Computed values

Li2O [Fm-3m], Bi substituting for Li, 1 in 32 | WC (remark: doubtful) | calculated largest spacing between adjacent energy levels near the Fermi level 1.674 eV; vs measured: undoped Li2O (Fm-3m): band gap 8.0 eV (single crystal)
SiP [R3̄m, No. 166] | vdW-DF2 | cell volume per atom 23 Å^3/atom; vs measured: SiP (Cmc21): volume 20.64 Å³/atom (293 K, diffraction)
Ga₄AlN₂P₃, film, in (112̄0) orientation,, thickness ≈ 7 Å, indices referred to the ordered cell, As substituted for the outermost P | GGA-PBEsol | electron affinity 4.2 eV
YCoSn [Pnma], (100) surface, 3.6 Å film | r²SCAN | mean nearest-neighbor separation 2.380 angstrom | distance between the top and bottom atomic planes of the slab 2.427 angstrom | shortest interatomic distance 2.300 angstrom
W [Im3̄m, No. 229] | HSE (remark: doubtful) | electronic DOS in a window of about ±0.4 eV centered on the Fermi energy 0.344 states/eV per atom
Rh₂Ni₃, film, in (0001) orientation,, t_film ≈ 10 Å, surface ∥ parent {111}_cubic, outermost Ni → Pt | r²SCAN | electronic DOS in a window of about ±0.2 eV centered on the Fermi energy 1.148 states/eV per atom
V [Im3̄m, No. 229], (111)-oriented surface, 16.2 Å thick | HSE | work function φ 4.0 eV; vs measured: V (Im-3m): work function 4.3 eV (bulk)
Zn₅S₂SeTe₂ [R3m, No. 160], (112̄0)-oriented surface, 8.1 Å thick | r²SCAN | valence band maximum below the vacuum level 5.7 eV
wakefieldite (YVO₄), Br substitutional on O, on 1 of 24 sublattice sites | DD-PBE0 (remark: doubtful) | calculated largest spacing between adjacent energy levels near the Fermi level 2.996 eV; vs measured: undoped YVO4 (zircon, I41/amd): band gap 3.8 eV (single crystal, optical absorption and reflectance)
In3AlP3As [Pmm2], neutral As vacancy, 32-atom cell | AK13 | M_tot per cell 0.999 μB | maximum atom-resolved spin moment 0.123 μB
Be₃Cd₂Zn₂Se₇ [Cm, No. 8], Te substitutional on Se (site 2 of 7), on 1 of 21 sublattice sites | TPSSh | calculated largest spacing between adjacent energy levels near the Fermi level 2.054 eV | calculated occupied-unoccupied gap 2.054 eV
Zr6BiSb2O6 [Fmmm] | MACE-MPA-0 (machine-learned potential) | cell volume per atom 16 Å^3/atom
BaMgS₂ [Pnma, No. 62] | GGA-PBEsol | cell volume per atom 25 Å^3/atom
SnGe2Se2Te [Cmc21] | DFT-LDA | hole effective mass mh* harmonically averaged over directions 0.131 m₀
TiPdGe [P6₃mc, No. 186] | TM | electronic DOS in a window of about ±0.2 eV centered on the Fermi energy 0.386 states/eV per atom
RbCl₂ [I4/mmm, No. 139], (100)-oriented surface, 6.7 Å thick | r2SCAN+SOC (remark: doubtful: it includes the strain energy of another functional's geometry) | surface energy 0.3 J m⁻²